With optB86b-vdW, we obtain for α-cadmium sulfate a unit cell dimension a of 6.582 angstrom, a unit cell dimension b of 4.716 angstrom and a cell length c of 4.752 angstrom. As measured, it has a = 6.558, b = 4.698, c = 4.719 Å (diffraction, on the paper's own axes).